Ir2MgAl [P4/mmm] by r2SCAN => bulk modulus 206 GPa
Ta2RuPdSn2 [I-42d, #122] by PBEsol => bulk modulus 173 GPa
Sr3MnNi2O9 [P-3m1, #164] by PET-OMat-S (machine-learned potential) => bulk modulus 113 GPa
BaScAuTe3 [P2_1/m, #11] by PET-MAD-S 1.6 (machine-learned potential) => bulk modulus 36 GPa
W4MoS6Te4 [Cm, #8] by PET-MAD-S 1.6+D3(BJ) (machine-learned potential) => bulk modulus 42 GPa
Pb4SnS3Se2 [Cm, #8] by PBEsol => bulk modulus 53 GPa
infinite-layer CaCuO2 by PET-OMAD-S (machine-learned potential) => bulk modulus 130 GPa [lab value: bulk modulus = 96 GPa]
Sc3RuGa2AlZn2 [Amm2] by PET-MAD-S 1.6 (machine-learned potential) => bulk modulus 84 GPa
NbW3 [Fm-3m, #225] by PBEsol => bulk modulus 288 GPa
NaLiV2Se3S [C2/m, #12] by PBEsol => bulk modulus 72 GPa
Sn4S5 [I4/m] by PBEsol => bulk modulus 53 GPa
In3Bi3Te2Se4 [P1, #1] by GAM => bulk modulus 15 GPa